Simulation summary

1. BeAg2GeTe3Se (space group P1), +3% biaxial strain in the (001) plane: PET-OMAD-S (machine-learned potential) min. optical phonon freq. at Γ (imag. as negative) 31.16 cm^-1
2. strontium palladium platinum oxide Sr2PdPtO6 (space group P312, No. 149): PBEsol calculated energy gap 1.30 eV
3. Mg-Sc-Cu-Sn compound MgScCuSn (space group F-43m, No. 216): HSE06 Voigt–Reuss–Hill shear modulus 30.47 GPa, E_VRH 79.88 GPa, C11 94.96 GPa, C12 57.98 GPa, C44 42.59 GPa, Poisson's ratio (Hill) 0.311
4. Ta-W-Nb compound TaW4Nb (space group P-3m1, No. 164): PBEsol calculated energy gap 0.00 eV
5. CsAg2RhCl6 (space group R-3): r2SCAN volume per atom 30.6 Å^3/atom
6. RbAlPH (space group P63mc): PBEsol bulk elastic modulus 41 GPa
7. Li2CaMgBr4Cl2 (space group P1, No. 1): PBEsol static dielectric constant κ 8.8
8. Y-Pd-Al compound YPd2Al3 (space group P6/mmm, No. 191): r2SCAN N(E) within ~0.2 eV of E_F 0.369 states/eV per atom, Drude plasma energy ħω_p averaged over directions 5.368 eV, in-plane Drude plasma frequency 5.261 eV, intraband plasma frequency ω_p (E ∥ c) 5.576 eV, direction-averaged resistivity scaling figure of merit (ρ_0λ) 13.07 10⁻¹⁶ Ω m², resistivity–mean free path product in the basal plane 13.15 10⁻¹⁶ Ω m²
9. neodymium lead nitride Nd3PbN (space group Pm-3m, No. 221): r2SCAN formation enthalpy -1.06 eV per atom
10. molybdenum niobium nitride MoNb2N3 (space group Cm, No. 8): PBEsol bulk elastic modulus 352 GPa
11. barium copper sulfide BaCu2S2 (space group I4_1/amd, No. 141), (001)-plane biaxial strain: -1%: PBEsol relative permittivity ε_r (electronic contribution, averaged over directions) 6.327, mean long-wavelength refractive index 2.515
12. Sc2S2Te (space group Immm, No. 71): PBEsol conduction-band effective mass 0.49 m_0
13. Rb4SeSO6 (space group P3m1, No. 156): HSE06 calculated energy gap 5.58 eV
14. Y2SnSe (space group R-3m): LDA volume per atom 25.1 Å^3/atom
15. Si4GeSn3 (space group P2, No. 3), -1.2% axial strain in the [001] direction: PET-MAD-S 1.6 (machine-learned potential) volume per atom 25.5 Å^3/atom
16. magnesium oxide (space group P3m1, No. 156): r2SCAN (remark: without LO-TO splitting) highest optical phonon frequency at Γ 680 cm^-1; vs lab value: MgO (rocksalt, Fm-3m): highest zone-centre phonon 401 cm⁻¹ (powder, IR absorption)